{"formula": "InBNP", "sg": "P3m1", "case": "at 10 GPa", "xc": "PET-OMAD-S (machine-learned potential)", "volume [Å³/atom]": 12.9}
{"formula": "SrV₂O₆ (strontium metavanadate)", "sg": "C2/m", "case": "+1.6% (010) biaxial strain", "xc": "r²SCAN+D3(BJ)", "volume [Å³/atom]": 13.2, "expt.": "unstrained SrV2O6 (Pnma): volume = 12.49 Å³/atom (diffraction)"}
{"formula": "Zr2ZnN", "sg": "R-3m", "xc": "PET-MAD-S 1.6 (machine-learned potential)", "volume [Å³/atom]": 16.1}
{"formula": "YAl", "sg": "Pm-3m", "xc": "HSE06", "volume [Å³/atom]": 23.2}
{"formula": "InAu₂Sb", "sg": "R-3m", "xc": "r²SCAN+SOC", "volume [Å³/atom]": 22.7}
{"formula": "NaAgPtBr₆", "sg": "P312", "xc": "M06-SX", "volume [Å³/atom]": 29.6}
{"formula": "Li₂InAsS₄", "sg": "I-42m", "xc": "LDA", "volume [Å³/atom]": 19.7}
{"formula": "Ta₂Mo₄C₃N₃", "sg": "P3m1", "xc": "MACE-MPA-0 (machine-learned potential)", "volume [Å³/atom]": 10.4}
{"formula": "hollandite titania", "sg": "I4/m", "xc": "r2SCAN", "volume [Å³/atom]": 12.8, "expt.": "TiO2 (P42/mnm): volume = 10.39 Å³/atom (diffraction)"}
{"formula": "La₂Au₂S₅O", "sg": "P1", "xc": "r2SCAN", "volume [Å³/atom]": 22.8}
{"formula": "MgTa₂O₆ (magnesium ditantalate)", "sg": "P4₂/mnm", "case": "+0.8% [110] uniaxial strain", "xc": "rMS-RPBEl", "volume [Å³/atom]": 11.8, "expt.": "unstrained MgTa2O6 (P42/mnm): volume = 11.38 Å³/atom (diffraction)"}
{"formula": "Cs₃Rb₂AuSb₂", "sg": "R-3m", "xc": "rev-vdW-DF2", "volume [Å³/atom]": 43.5}
{"formula": "Ta₄WV", "sg": "P4/mmm", "xc": "LDA", "volume [Å³/atom]": 16.1}
{"formula": "Mg₂LaAg", "sg": "F-43m", "xc": "SevenNet-l3i5 (machine-learned potential)", "volume [Å³/atom]": 25.2}
{"formula": "Y₂AgAuTe", "sg": "P-6m2", "case": "P = 6 GPa", "xc": "PBEsol", "volume [Å³/atom]": 23.8}
{"formula": "chalcopyrite magnesium silicon nitride", "sg": "I-42d", "xc": "r2SCAN", "volume [Å³/atom]": 10.5}
{"formula": "Ni₅PdB₆", "sg": "Cm", "xc": "MS0", "volume [Å³/atom]": 9.0}
{"formula": "Ag₃AsSe₄", "sg": "P-43m", "xc": "PET-OMAD-S (machine-learned potential)", "volume [Å³/atom]": 25.2}
{"formula": "CdMg3S2Te2", "sg": "Pm", "xc": "PET-MAD-S 1.6 (machine-learned potential)", "volume [Å³/atom]": 28.4}
{"formula": "RuNiP", "sg": "F-43m", "xc": "HSE06", "volume [Å³/atom]": 12.5}
{"formula": "MgLu₃N", "sg": "Pm-3m", "xc": "PBEsol", "volume [Å³/atom]": 20.6}
{"formula": "Cs₄ZnP₂", "sg": "R-3m", "xc": "r²SCANh", "volume [Å³/atom]": 43.2}
{"formula": "Li3Tl", "sg": "Fm-3m", "case": "-0.5% biaxial strain in the (111) plane", "xc": "MS1", "volume [Å³/atom]": 17.7, "expt.": "unstrained Li3Tl (Fm-3m): volume = 18.55 Å³/atom (diffraction)"}
{"formula": "BaAgN₂", "sg": "P4/mmm", "xc": "WC", "volume [Å³/atom]": 17.2}
{"formula": "NbMoSeTe3", "sg": "P3m1", "xc": "r²SCAN+rVV10", "volume [Å³/atom]": 25.4}
{"formula": "zincblende gallium(III) nitride", "sg": "F-43m", "case": "+2% (110) biaxial strain", "xc": "r2SCAN", "volume [Å³/atom]": 11.8, "expt.": "unstrained GaN (P63mc): volume = 11.52 Å³/atom (diffraction)"}
{"formula": "Be₃HgS₄", "sg": "Cmmm", "xc": "PET-OMat-S (machine-learned potential)", "volume [Å³/atom]": 14.9}
{"formula": "NiCu₂Zn₃", "sg": "P4/mmm", "xc": "PBEsol", "volume [Å³/atom]": 12.0}
{"formula": "CsGeO₆I", "sg": "P312", "xc": "MS0", "volume [Å³/atom]": 16.9}
{"formula": "Tl₂O₂ClI", "sg": "Pmm2", "xc": "rVV10", "volume [Å³/atom]": 24.3}
{"formula": "TiV₂Si₂C₅", "sg": "P3m1", "xc": "r²SCAN-L", "volume [Å³/atom]": 11.3}
{"formula": "AgCuHgSnTe₄", "sg": "I-4", "case": "P = 2 GPa", "xc": "optPBE-vdW", "volume [Å³/atom]": 32.0}